First-principles data

When CsAg₂CeCl₆ (R3) is calculated with MACE-MPA-0 (machine-learned potential), the G_VRH is 3.24 GPa, the Hill-averaged Young's modulus is 9.19 GPa, the elastic constant C11 is 26.09 GPa, the elastic constant C12 is 17.48 GPa, the elastic constant C13 is 15.96 GPa and the elastic constant C33 is 23.35 GPa. When Sn₅Pb₃O₁₂ (P1) is calculated with HISS (remark: doubtful: it includes the strain energy of another functional's geometry), the Pb₂O₃–Sn₂O₃ mixing energy (P21/c endmembers as reference) is 72.48 meV per atom. When ordered MgHf₁.₅Zr₀.₅In₃ (I4mm) is calculated with optB86b-vdW (remark: doubtful: it includes the strain energy of another functional's geometry), the formation enthalpy is -0.16 eV/atom. We ran r²SCAN+rVV10 on LaVO₄ (I4₁/a) and found that its computed E_gap is 3.51 eV. In the lab, LaVO4 (monoclinic monazite, P21/c) shows a band gap of 3.4 eV (powder, 300 K, diffuse reflectance). We ran DFT-r2SCAN on RbScPH (P6₃mc) and found that its static εr is 8.3. We ran r²SCAN+SOC on V₃Si (P4/mmm) and found that its formation enthalpy is -0.35 eV/atom. When V3Si (Pm-3n) is measured, the formation enthalpy is -36.9 kcal/mol (298 K). We ran DFT-r2SCAN on CsVSSe₂ (P1̄) and found that its unit-cell edge length a is 6.077 Å, its unit cell dimension b is 7.521 Å, its length of lattice vector c is 7.996 Å, its calculated density is 4.134 g/cm3, its average distance from each atom to its closest neighbor is 2.537 Å and its mean interatomic distance between sulfur and its 2 nearest neighbouring atoms is 2.250 Å. When TiRh₂ (Cmmm) is calculated with DFT-HSE06, the electronic density of states near the Fermi level (within about 0.2 eV) is 0.457 states/eV per atom. We ran MN12-SX on KAgZn₃O₄ (Cm) and found that its computed E_gap is 1.72 eV. We ran r²SCAN+SOC on BaAuZn₂ (R3m) and found that its electronic density of states near the Fermi level (within about 0.2 eV) is 0.497 states/eV per atom and its avg. Fermi velocity vF is 5.856 10⁵ m/s. We ran rVV10 on Mo₂Ni (I4/mcm) and found that its electronic density of states near the Fermi level (within about 0.2 eV) is 1.127 states/eV per atom. We ran SevenNet-0 (machine-learned potential) on BaIrRhO₆ (P312) (+1% uniaxial strain along [0001]) and found that its wavenumber of the lowest-lying optical phonon at the Brillouin zone centre (negative if imaginary) is 80.11 cm⁻¹.